At the PBEsol level, AlAsGa3N3 [Pm] shows a cell volume per atom of 13.5 Å3/atom.
At the r2SCAN level, Au3Nb [P63/mmc] (at the lattice parameters of NbPd3) shows a density of states N(E) averaged over approximately EF ± 0.2 eV of 1.002 states/eV per atom.
According to LDA, alpha-copper gallium oxide (+0.8% [0001] uniaxial strain) has a cell volume per atom of 10.6 Å3/atom. In experiments on unstrained CuGaO2 (R-3m), the volume is 11.32 Å³/atom (diffraction).
According to HSE06, bismuth indate (BiInO3) [Pna21] ((001) biaxial strain, ε∥ = +2.4%, ε⊥ = 0) has a computed band gap of 4.11 eV.
According to MS-PBEl, BaO8Se2Sr [R-3] has a formation energy per atom of -1.65 eV atom⁻¹.
According to r2SCAN, HgTl2PbBr4 [C2/m] (-0.75% biaxial strain in the (010) plane) has a first-shell Tl bond distance (max.) of 3.511 Å and a strain perpendicular to the (010) plane of 0.785 %.
According to r²SCAN+rVV10, GaInTe3 [Cmc21] (+3% [100] uniaxial strain) has a computed band gap of 0.59 eV.
At the TPSS level, LiNaS2 [P-6m2] shows a hole eff. mass (directional harmonic avg.) of 0.895 m0.